Simulation summary

Within DFT (r2SCAN), a Sn_Ti center in columbite TiO2 (1 out of 8) is found to have a computed widest gap near the Fermi level of 2.939 eV and a computed gap between filled and empty levels of 2.939 eV. Experiment gives TiO2 (Pbcn) a band gap of 3.18 eV (powder, nanostructure, valence-loss EELS and UV-VIS diffuse reflectance).

Fe substituting for Al (6-fold site) in sillimanite (Al2SiO5) (Pnma) (1 in 8) was studied in GW (G₀W₀@r²SCAN), where its computed widest gap near the Fermi level equals 4.844 eV and its computed gap between filled and empty levels equals 4.844 eV. In experiments on undoped Al2SiO5 (Pnma), the band gap is 9.1 eV (single crystal, XPS valence edge plus core-level electron energy loss onset).